First-principles data

Crystal; Space group; Case; Functional; Volume [Å³ per atom]; measured
B2C6K; Amm2; +1% uniaxial strain parallel to [010]; PBE; 14.1; -
Ni2AgCu3 intermetallic; Pm; (001) in-plane biaxial strain of +1.2%; PET-OMat-S (machine-learned potential); 12.6; -
NiZnGa2 intermetallic; P-3m1; at p = 2 GPa; PET-MAD-S 1.6 (machine-learned potential); 15.7; -
KLaNbO6Ti; F-43m; at p = 2.5 GPa; PET-OMat-S (machine-learned potential); 12.7; -
ZrWN2 (zirconium tungsten nitride); P-6; (0001) in-plane biaxial strain of -1%; r2SCAN; 11.6; -
TiNbO4 (titanium niobium oxide); R-3m; -; MACE-MPA-0 (machine-learned potential); 10.2; -
RuNiGe4 (ruthenium nickel germanide); R-3m; (11-20) in-plane biaxial strain of +2%; PBE; 17.0; -
Ag3SnP7 (silver tin phosphide); P2_1/m; (001) in-plane biaxial strain of +2%; r2SCAN; 20.7; unstrained Ag3SnP7 (P21/m): volume = 19.82 Å³/atom (diffraction)
S6SeSn2TaTeV; P3m1; (0001) in-plane biaxial strain of +0.8%; rVV10; 23.4; -
ZrReS4 (zirconium rhenium sulfide); P-6m2; (0001) in-plane biaxial strain of +1%; PBE+D3(BJ); 19.7; -
Sn2ZnCd3SSe5; P3m1; -; PBE; 30.3; -
InGa2As3; Imm2; at 1 GPa; GFN1-xTB (tight binding); 24.0; -
MgPbSeTe; P3m1; -; PET-OMat-S (machine-learned potential); 37.6; -
Ni4Cu3Sn7; P3m1; -; MACE-MPA-0 (machine-learned potential); 20.5; -
ZnBi; Pbca; +3% biaxial strain in the (001) plane; LDA; 26.4; unstrained ZnBi (P63mc): volume = 33.44 Å³/atom (diffraction)
ZrTiNi2Si4; Pm; +4.5% biaxial strain in the (010) plane; PET-OMat-S (machine-learned potential); 14.5; -
YAl3O6 (yttrium aluminum oxide); R3; -; PBEsol; 9.7; -
CaZn2Pb2 intermetallic; P4/nmm; -; PBE; 26.9; -
AlAsGaN; P3m1; -1.2% uniaxial strain parallel to [11-20]; MACE-MPA-0 (machine-learned potential); 16.1; -
V4AlS8; F-43m; -; PBE; 17.6; -
Ge2S5Sc2; P-3m1; -; rev-vdW-DF2; 20.7; -
vacancy-ordered double perovskite Cs2I6Pt; -; -; optB88-vdW; 41.9; volume = 38.59 Å³/atom (diffraction)
Co6ZrSiGe5; P-6m2; +1.5% uniaxial strain along [1-100]; PBEsol; 12.8; -
AlN; F-43m; -; PBE+D3(BJ); 10.4; AlN (P63mc): volume = 10.43 Å³/atom (diffraction)